{"formula": "Cu3 F8 Li2 Mn1", "sg": "R3̄m, no. 166", "xc": "PBE+U", "maximum spin magnetic moment on a single atom [μ_B]": 4.670}
{"formula": "VHf2NbO8", "sg": "I-4", "case": "on the lattice of AlHf2NbO8", "xc": "GGA-PBEsol", "maximum spin magnetic moment on a single atom [μ_B]": 1.354}
{"formula": "Co1 O2 Zn1", "sg": "P3m1, no. 156", "xc": "PW91", "remark": "not the ground state", "maximum spin magnetic moment on a single atom [μ_B]": 2.479}
{"formula": "Lu2Mn2Ga2O9", "sg": "Pbam", "xc": "PBE+U", "maximum spin magnetic moment on a single atom [μ_B]": 3.830}
{"formula": "hexagonal gadolinium(III) oxide", "case": "biaxially strained by -0.5% in the (0001) plane", "xc": "GGA-PBEsol", "maximum spin magnetic moment on a single atom [μ_B]": 6.777, "strain energy per atom [meV per atom]": 0.695, "average in-plane stress (tensile positive) [GPa]": -1.397}
{"formula": "F7 K1 Mn2", "sg": "Cmmm, no. 65", "xc": "r²SCAN", "maximum spin magnetic moment on a single atom [μ_B]": 3.760}
{"formula": "Co1 Ge2 O8 Y2", "sg": "P1, no. 1", "xc": "r²SCAN", "maximum spin magnetic moment on a single atom [μ_B]": 2.640}
{"formula": "Rb2MnSe2", "sg": "Ibam", "xc": "GGA-PBE", "maximum spin magnetic moment on a single atom [μ_B]": 4.178}
{"formula": "Al6 Fe6 Hf1", "sg": "Immm, no. 71", "xc": "GGA-PBE", "maximum spin magnetic moment on a single atom [μ_B]": 1.780}
{"formula": "Ag1 Ge2 Mn1 O6", "sg": "P2, no. 3", "xc": "PBE+U", "maximum spin magnetic moment on a single atom [μ_B]": 3.980}
{"formula": "hcp thulium", "case": "biaxially strained by -3% in the (0001) plane", "xc": "LDA", "maximum spin magnetic moment on a single atom [μ_B]": 1.176, "strain energy per atom [meV per atom]": 14.03, "average in-plane stress (tensile positive) [GPa]": -2.759, "lab value": "unstrained Tm (hexagonal, P63/mmc): ordered moment 7 μB (for Tm, neutron diffraction)"}
{"formula": "Hg1 Tm1", "sg": "Pm3̄m, no. 221", "xc": "GGA-PBE", "maximum spin magnetic moment on a single atom [μ_B]": 1.286}
{"formula": "Cd2BiVO6", "sg": "Cmc21", "xc": "r²SCAN", "maximum spin magnetic moment on a single atom [μ_B]": 0.000}
{"formula": "Ga4 Mn1", "sg": "Im3̄m, no. 229", "xc": "MS2", "maximum spin magnetic moment on a single atom [μ_B]": 1.349, "lab value": "ordered moment 0.8 μB (cubic PtHg4 type, for Mn, 1.5 K, neutron powder diffraction)"}
{"formula": "B4 Fe3 La1 O12", "sg": "R32, no. 155", "xc": "HSE", "remark": "not the ground state", "maximum spin magnetic moment on a single atom [μ_B]": 4.285}
{"formula": "Mg3MnTe4", "sg": "P-4m2", "xc": "GGA-PBE", "maximum spin magnetic moment on a single atom [μ_B]": 4.169}
{"formula": "Fe1 Na2 O3", "sg": "Cmc2₁, no. 36", "xc": "PBE0", "maximum spin magnetic moment on a single atom [μ_B]": 3.282}
{"formula": "K4Mn3ZnF12", "sg": "Im-3m", "xc": "PBE+U", "maximum spin magnetic moment on a single atom [μ_B]": 4.670}
{"formula": "Cd1 Mn1 Te2", "sg": "P3m1, no. 156", "xc": "GGA-PBEsol", "remark": "not the ground state", "maximum spin magnetic moment on a single atom [μ_B]": 4.382, "hole conductivity effective mass (directional harmonic mean) [mₑ]": 0.186}
{"formula": "Cr1 Na1 Se2", "sg": "R3̄m, no. 166", "case": "biaxially strained by +3% in the (0001) plane, cell otherwise fixed", "xc": "mBJ", "maximum spin magnetic moment on a single atom [μ_B]": 2.878, "lab value": "unstrained Cr1 Na1 Se2 (R-3m): ordered moment 2.36 μB (for Cr, powder neutron diffraction)"}
{"formula": "Cu3 Mn4 O12 Sr1", "sg": "Im3̄, no. 204", "xc": "r²SCAN", "maximum spin magnetic moment on a single atom [μ_B]": 3.390}
{"formula": "Mn2 O7 Y2", "sg": "Fd3̄m, no. 227", "case": "antiferromagnetic order between adjacent (001) planes", "xc": "PBE+U", "maximum spin magnetic moment on a single atom [μ_B]": 3.041}
{"formula": "V7AgO12", "sg": "C2/m", "xc": "r²SCAN", "maximum spin magnetic moment on a single atom [μ_B]": 1.920}
{"formula": "SrFe2P4O14", "sg": "P-1", "xc": "vdW-DF-cx", "remark": "not the ground state", "maximum spin magnetic moment on a single atom [μ_B]": 4.092}